DFT results

crystal  space group  system  functional  remark  result  measured
NbRh  No. 11  -  PET-OMAD-S (machine-learned potential)  -  volume 15.5 Å³/atom  NbRh (P4/mmm): volume 15.38 Å³/atom (diffraction)
Hf3Te2  No. 139  S(Te), 5.56% S substitution  r²SCAN+D3(BJ)  -  density of states within about 0.4 eV of the Fermi level 0.486 states/eV per atom  -
CaNiGe  No. 129  (100) surface, 10.3 Å thick layer  SevenNet-0 (machine-learned potential)  -  surface energy 0.73 J/m2  -
Y2LuAlO6  No. 148  H(i)^{×}, 30-atom supercell  LDA  doubtful  net spin moment of the cell 0.002 μB; largest spin moment on one atom 0.000 μB  -